{"formula": "α-WB", "sg": "I41/amd", "case": "(110) surface, 4.4 Å film", "xc": "rev-vdW-DF2", "remark": "doubtful: it includes the strain energy of another functional's geometry", "surface energy σ [J/m²]": 2.8}
{"formula": "trigonal Al2C2NbTi3", "sg": "P3m1", "case": "Cl on the C site (next to 6 Ti), sublattice concentration 1/8", "xc": "GGA-PBEsol", "density of states within about 0.4 eV of the Fermi energy [states/eV per atom]": 0.422}
{"formula": "tetragonal CdCl3Mg2P", "sg": "P4/mmm", "xc": "GGA-PBE", "atomic volume [Å³/atom]": 22}
{"formula": "orthorhombic AlB2P3 (1 1 0) surface", "sg": "Cmc21", "case": "10.3-Å-thick slab", "xc": "r2SCAN+D4", "IP [eV]": 5.3}
{"formula": "FeCoB", "sg": "Pbcm", "case": "(010) surface, 5.0 Å film", "xc": "MACE-MPA-0 (machine-learned potential)", "surface energy σ [J/m²]": 3.2}
{"formula": "O4PbSn3", "case": "neutral Pb vacancy in a sheet, calculated in a cell of 32 atoms", "xc": "HSE06@PBE", "remark": "doubtful", "IP [eV]": 5.8}
{"formula": "ZnAl2O4", "sg": "I41/amd", "case": "In substituting for Zn, 1 in 4", "xc": "HSE", "calculated largest spacing between adjacent energy levels near the Fermi level [eV]": 4.407, "calculated HOMO-LUMO gap [eV]": 0.000}
{"formula": "cubic MgNi2Sn (1 1 0) surface", "sg": "Fm-3m", "case": "6.6-Å-thick slab", "xc": "GGA-PBE", "calculated energy band gap [eV]": 0.0}
{"formula": "monoclinic Cd6MgS3Se5Zn", "sg": "Cm", "xc": "GGA-PBE", "ρ [g/cc]": 4.784, "mean nearest-neighbor separation [Å]": 2.551, "lattice constant a [Å]": 28.73, "cell length b [Å]": 4.255, "c-axis lattice parameter [Å]": 7.375, "∠(a, c) of the conventional cell [°]": 104.9}
{"formula": "NbMoSe4", "sg": "Pmmn", "case": "sheet, 1 layer", "xc": "LDA", "density of states within about 0.2 eV of the Fermi energy [states/eV per atom]": 0.681}
{"formula": "MnNiO2", "sg": "P4/mmm", "case": "(110) surface, 8.7 Å film", "xc": "LDA", "remark": "not the ground state; doubtful", "density of states within about 0.2 eV of the Fermi energy [states/eV per atom]": 0.830, "spin polarisation near the Fermi level [%]": -25.77}
{"formula": "trigonal SSe5Sn3", "sg": "P31m", "xc": "r2SCAN+D3(BJ)", "atomic volume [Å³/atom]": 26}
{"formula": "Sn3S2Se4", "case": "Fe substituting for Sn (next to 3 S and 3 Se) in a sheet, 1 in 9", "xc": "SevenNet-0 (machine-learned potential)", "energy of substitution [eV]": 0.6}
{"formula": "orthorhombic CdMgO6Zn4", "sg": "Pmm2", "case": "neutral O vacancy (next to 1 Mg and 3 Zn), calculated in a cell of 24 atoms", "xc": "GGA-PBEsol", "mean outward displacement of first-shell atoms from the defect site [Å]": -0.109, "maximum host-atom displacement [Å]": 0.290}
{"formula": "rhombohedral chromium(III) chloride", "sg": "R-3", "xc": "LDA", "atomic volume [Å³/atom]": 20, "measured": "CrCl3 (P3212): volume 22.60 Å³/atom (diffraction)"}
{"formula": "trigonal Cd2Te3Zn (11-20) surface", "sg": "P3m1", "case": "4.6-Å-thick slab", "xc": "SevenNet-l3i5+D3(BJ) (machine-learned potential)", "surface energy σ [J/m²]": 0.3}